| compound | space group | system | functional | remark | result | measured |
|---|---|---|---|---|---|---|
| ThRu2Pb2 | I4/mmm | - | PET-OMat-S (machine-learned potential) | - | formation energy from the elements 0.21 eV atom⁻¹ | - |
| TiHfCN | R3m | +1.5% [0001] uniaxial strain | r²SCAN | - | atomic volume 11.1 Å^3/atom | - |
| RuCo2Si6 | P-3m1 | - | GGA-PBE | - | lattice parameter a 3.804 Å; length of lattice vector c 9.738 Å; ρ 5.271 g/cm³; mean distance to the closest neighbouring atom 2.307 Å; shortest Si–X distance (X in the first shell) 2.254 Å; maximum distance from Si to its first-shell neighbors 2.692 Å | - |
| wurtzite gallium arsenide | P63mc | +1.2% [11-20] uniaxial strain | Tersoff (force field) | without LO-TO splitting | ω_max(Γ) 347 cm⁻¹ | GaAs (P63mc): highest zone-centre phonon = 267 cm⁻¹ (nanostructure, Raman scattering at room temperature) |
| kyawthuite (bismuth antimonate) | C2/c | under biaxial strain of +2% in the (001) plane | GGA-PBEsol | without LO-TO splitting | ω_max(Γ) 725 cm⁻¹ | unstrained BiSbO4 (C2/c): highest zone-centre phonon = 783 cm⁻¹ (powder, Raman) |
| RbInTe2 | I4/mcm | - | GLLB-SC | - | electron effective mass 0.30 m_e | - |
| NiPd | R-3m | - | LDA | - | magnetization M 0.49 μ_B/atom | - |
| YMn3Nb3Ge6 | P6mm | under biaxial strain of +0.8% in the (0001) plane | MACE-MPA-0 (machine-learned potential) | - | strain energy per atom 1.679 meV/atom; mean in-plane stress σ∥ (positive = tensile) 1.913 GPa | - |